Calculations on hcp Ni [P63/mmc] with PET-OMat-S (machine-learned potential) yield a volume per atom of 11 A^3/atom. When Ni (Fm-3m) is measured, the volume is 10.94 Å³/atom (293 K, diffraction).
With PBE+U, we obtain for ZrTi3S2O6 [C2/m] a volume per atom of 13 A^3/atom.